DFT results

[SCAN] SrGeCl₆ (Fm3̄m, No. 225): mean atomic volume = 34.4 Å3/atom
[MACE-MPA-0+D3(BJ) (machine-learned potential)] Al₂Ge₂O₇ (C2/m, No. 12), at 9 GPa: mean atomic volume = 10.3 Å3/atom [experiment: Al2Ge2O7 (C2/c) at ambient pressure: volume = 11.39 Å³/atom (diffraction)]
[r²SCAN] Pb₂Cd₃SeTe₄ (Cm, No. 8): computed bandgap energy = 1.47 eV
[r2SCAN+D3(BJ)] WTiS4 (P-6m2): electronic density of states near the Fermi level (within about 0.2 eV) = 0.282 states/eV per atom, isotropic shear modulus μ (Hill approximation) = 32.93 GPa, aggregate Young's modulus Y (VRH) = 82.64 GPa, C11 = 205.6 GPa, C12 = 62.89 GPa, C13 = 9.53 GPa
[r²SCAN] Ag₉Cu (C2/m, No. 12), at 16 GPa: electronic density of states near the Fermi level (within about 0.2 eV) = 0.226 states/eV per atom
[r²SCAN] CoCu₄Al₇ (Cmm2, No. 35), at 8 GPa: mean atomic volume = 13.0 Å3/atom
[rVV10] TiCrN (P4/nmm, No. 129): electronic density of states near the Fermi level (within about 0.2 eV) = 0.622 states/eV per atom
[r2SCAN+D4] C₁₁H₇N (P2₁, No. 4), +1.5% biaxial strain in the (001) plane (remark: doubtful: the cell isn't fully relaxed): average electron effective mass = 3.30 m₀
[PBEsol] LaPtAs (I41md): C33 = 215.9 GPa, C44 = 35.50 GPa, Poisson's ratio (Voigt–Reuss–Hill average) = 0.344, aggregate compressional wave velocity VP = 4.109 km/s, polycrystalline transverse sound velocity = 2.003 km/s, Debye temperature from elastic wave velocities = 238.8 K
[GW (G0W0@PBE)] rocksalt lead sulfide: computed minimum direct band gap = 0.763 eV [experiment: smallest direct gap = 0.41 eV (rocksalt, 300 K)]
[LAK] Lu₂Ni₄InSi₃ (P4̄m2, No. 115) (remark: doubtful: it includes the strain energy of another functional's geometry): ΔEf = -0.54 eV atom⁻¹
[PBEsol] Nb₃AlN₂ (P6₃/mmc, No. 194): C33 = 352.4 GPa, C44 = 137.6 GPa, Poisson's ratio (Voigt–Reuss–Hill average) = 0.302, aggregate compressional wave velocity VP = 7.044 km/s, polycrystalline transverse sound velocity = 3.750 km/s, Debye temperature from elastic wave velocities = 531.7 K
[mTASK] YAl2GaN4 (Cmmm), on the lattice of ScAl2GaN4 (remark: doubtful): orientationally averaged effective hole mass (harmonic average) = 0.614 m₀
[r²SCAN] VFeCoSi (P4222) (remark: doubtful: it includes the strain energy of another functional's geometry): ΔEf = -0.28 eV atom⁻¹
[PBEsol] La₂YSbP (Pmc2₁, No. 26): ΔEf = -1.15 eV atom⁻¹
[PBEsol] Cu₂CoAl₃ (P4/mmm, No. 123): magnetic moment = 0.06 μB/atom
[rev-vdW-DF2] Bi4Se3 (R-3m): ΔEf = -0.27 eV atom⁻¹
[PBEsol] TiP-type HfAs (P63/mmc), +3% biaxial strain in the (0001) plane (remark: doubtful: two programs disagree under PBEsol): optical extinction coefficient at a wavelength of 589 nm = 2.454
[PBEsol] Gd₂MoO₆ (I4̄2m, No. 121), at 8 GPa: mean atomic volume = 13.7 Å3/atom
[rVV10] C₂H₆Mg (P2₁/c, No. 14): average Mg-site bond length (2 nearest neighbors) = 2.209 Å
[PET-OMat-S (machine-learned potential)] Fe₆In₂N (P4/mmm, No. 123): ΔEf = 0.06 eV atom⁻¹
[SevenNet-0 (machine-learned potential)] delta-titanium nitride (remark: without LO-TO splitting): ω_max(Γ) = 491 cm^-1
[rSCAN] Co₃Cu (P6̄m2, No. 187), +1.6% biaxial strain in the (0001) plane, other dimensions held: electronic density of states near the Fermi level (within about 0.2 eV) = 0.908 states/eV per atom, average Fermi velocity = 2.927 10⁵ m/s, spin polarisation near the Fermi level = -70.33 %, largest atomic spin magnetic moment = 1.819 μ_B
[revTPSS] MgZnSn₂O₆ (R3, No. 146): orientationally averaged effective hole mass (harmonic average) = 1.808 m₀
[PBEsol+DMFT] pyrochlore Y₂V₂O₇, at 1.5 GPa: largest persistent d-electron local moment in the paramagnet = 0.979 μ_B, max. instantaneous d moment = 1.520 μ_B
[r2SCAN-L] Sr₃Ga₃Ge₂TaO₁₄ (P321, No. 150): average electron effective mass = 0.45 m₀
[AM05] Ta₃NbW₂Ag₂ (Pmm2, No. 25), at 12 GPa: electronic density of states near the Fermi level (within about 0.2 eV) = 0.799 states/eV per atom
[PET-OMat-S (machine-learned potential)] BaSrMn₄O₈ (P3̄1m, No. 162) (remark: without LO-TO splitting): ω_max(Γ) = 510 cm^-1
[PBEsol] CrMnPt4Al2 (P4/mmm) (remark: not the ground state): mean atomic volume = 14.2 Å3/atom
[PBEsol] HfRhIn₅ (P4/mmm, No. 123): crystallographic density Dx = 9.606 g/cm^3, mean nearest-neighbor separation = 2.823 Å, length of lattice vector a = 4.539 Å, c lattice constant = 7.179 Å, average Hf-site bond length (14 nearest neighbors) = 3.196 Å
[PBEsol] CsKTeSe (P3m1, No. 156), +2.4% uniaxial strain along [11-20]: orientationally averaged effective hole mass (harmonic average) = 1.416 m₀, strain energy = 1.057 meV/atom, uniaxial stress σ (positive in tension) = 0.357 GPa
[r2SCAN+rVV10] Hf₂Ga₃ (Cmcm, No. 63): electronic density of states near the Fermi level (within about 0.2 eV) = 0.369 states/eV per atom